Ca3Pd2 intermetallic [Immm] was studied in PET-OMAD-S (machine-learned potential), where its volume equals 25 Å³ per atom.
Within DFT-PBEsol, Ca2AuO2Br [R-3m] (-4.5% biaxial strain in the (0001) plane, other dimensions held) (remark: without LO-TO splitting) is found to have a top optical phonon of 628 cm⁻¹.
Au (-3% uniaxial deformation along [001]) was studied in DFT-PBEsol (remark: doubtful: the k-mesh, or the interpolation on it, may be too coarse), where its resistivity at 300 K equals 2 μΩ cm. In experiments on unstrained Au (Fm-3m), the resistivity is 2.3 μΩ cm (bonding wire).
PdPtSi2 (palladium platinum silicide) [Pmc2_1] was studied in PET-OMat-S (machine-learned potential), where its shear modulus (Hill average) equals 61.26 GPa, its Young's modulus (Hill average) equals 162.8 GPa, its Poisson's ratio (Hill average) equals 0.329, its longitudinal speed of sound in a polycrystal equals 4.963 km/s, its transverse speed of sound in a polycrystal equals 2.505 km/s and its elastic Debye temperature equals 337.5 K.
TiSi4C5 [P3m1] was studied in PET-MAD-S 1.6 (machine-learned potential), where its lowest optical phonon at the zone centre (negative if imaginary) equals 117.4 cm⁻¹, its mean lattice thermal conductivity at 300 K equals 160.5 W/(m K), its lattice thermal conductivity across the c axis at 300 K equals 206.7 W/(m K), its lattice thermal conductivity along the c axis at 300 K equals 68.10 W/(m K) and its mean lattice thermal conductivity at 300 K with a single isotope of each element equals 180.6 W/(m K).
Within rev-vdW-DF2, BaAg2Pb2 intermetallic [I4/mmm] is found to have a volume of 30 Å³ per atom.
CsIO3 [R3m] was studied in vdW-DF3-opt2, where its volume equals 20 Å³ per atom. When CsIO3 (R3m) is measured, the volume is 20.37 Å³/atom (296 K, diffraction).
Within DFT-r2SCAN, Cd6Te5S [I222] is found to have a bulk modulus of 48 GPa.